First-principles data

ZrSiO4 (space group F-43m) was studied in PBE+U (remark: doubtful), where its harmonic average of the effective mass of holes over crystal directions equals 2.117 m_0.

Within DFT-LDA, monoclinic scandium gallium aluminum oxide (ScGa2AlO6) (space group Cm, #8) is found to have a harmonic average of the effective mass of holes over crystal directions of 2.448 m_0.

Within DFT (PBEsol), rhombohedral HfSi5N8 (space group R-3m, #166) is found to have a harmonic average of the effective mass of holes over crystal directions of 0.601 m_0, an isotropic shear modulus μ (Hill approximation) of 189.9 GPa, a Young's modulus (Voigt–Reuss–Hill average) of 460.3 GPa, an elastic tensor component C11 of 556.0 GPa and an elastic tensor component C12 of 143.4 GPa.

Within DFT (PBEsol), hexagonal scandium gallium nitride (Sc5GaN6) (space group P-6m2, #187) is found to have a harmonic average of the effective mass of holes over crystal directions of 0.309 m_0, an isotropic shear modulus μ (Hill approximation) of 69.71 GPa, a Young's modulus (Voigt–Reuss–Hill average) of 184.2 GPa, a polycrystalline Poisson's ratio ν (Hill average) of 0.321 and a longitudinal sound velocity vl (polycrystalline) of 8.035 km s⁻¹.

Within DFT (PBEsol), triclinic HfSi2GeO8 (space group P-1, #2) is found to have a harmonic average of the effective mass of holes over crystal directions of 1.550 m_0, an isotropic shear modulus μ (Hill approximation) of 145.8 GPa, a Young's modulus (Voigt–Reuss–Hill average) of 367.5 GPa, a polycrystalline Poisson's ratio ν (Hill average) of 0.260 and a longitudinal sound velocity vl (polycrystalline) of 8.323 km s⁻¹.

Experiment gives CdGa2S4 (I-4) a hole mass of 0.59 m_e (single crystal, 10 K, analysis of measured exciton spectra). Within DFT (PBE), defect chalcopyrite cadmium thiogallate (space group I-4, #82) is found to have a harmonic average of the effective mass of holes over crystal directions of 0.519 m_0.

orthorhombic calcium fluoride (space group Pnnm, #58) was studied in r2SCAN meta-GGA, where its harmonic average of the effective mass of holes over crystal directions equals 4.647 m_0.

CaZn2S2Se (space group P3m1) was studied in PBEsol+D3(BJ), where its harmonic average of the effective mass of holes over crystal directions equals 0.457 m_0.

Within DFT-LDA, tetragonal hafnium zirconium titanium oxide (Hf2ZrTiO8) (space group P-42m, #111) (+1.5% [100] uniaxial strain, lateral dimensions fixed) (remark: doubtful) is found to have a harmonic average of the effective mass of holes over crystal directions of 2.304 m_0.

Within r2SCAN+D3(BJ), ZrF4 (space group Ccce) (at 6 GPa) (remark: doubtful) is found to have a harmonic average of the effective mass of holes over crystal directions of 2.802 m_0.

tetragonal AlBN2 (space group P-4m2, #115) (-3.6% (001) biaxial strain) was studied in DFT-LDA (remark: doubtful), where its harmonic average of the effective mass of holes over crystal directions equals 0.849 m_0.

fluorite-type barium chloride (uniaxial strain ∥ [001]: +1%) was studied in PBE+D3(BJ), where its harmonic average of the effective mass of holes over crystal directions equals 1.166 m_0, its strain energy equals 0.420 meV per atom and its uniaxial stress (tension positive) equals 0.413 GPa.

Within DFT (PBEsol), a two-dimensional structure of MoSTe (+2% uniaxial strain along the shortest lattice vector) is found to have a harmonic average of the effective mass of holes over crystal directions of 3.425 m_0, a strain energy of 4.021 meV per atom and a uniaxial stress as force per unit width (positive for tension) of 1.957 N/m.

Within r2SCAN+rVV10, LuTaO4 (space group Pnc2) (remark: doubtful: it relaxed to a cell whose proportions differ from the given one's by over 8%) is found to have a harmonic average of the effective mass of holes over crystal directions of 5.914 m_0.

Experiment gives Se (P3121) a hole mass of 1.4 m_e (trigonal, density-of-states). Within revPBE+D3, Se (space group P3121) is found to have a harmonic average of the effective mass of holes over crystal directions of 0.306 m_0.

perovskite rubidium manganese trifluoride (-3% (001) biaxial strain) was studied in DFT (PBEsol) (remark: doubtful), where its harmonic average of the effective mass of holes over crystal directions equals 2.494 m_0 and its strain energy equals 13.25 meV per atom.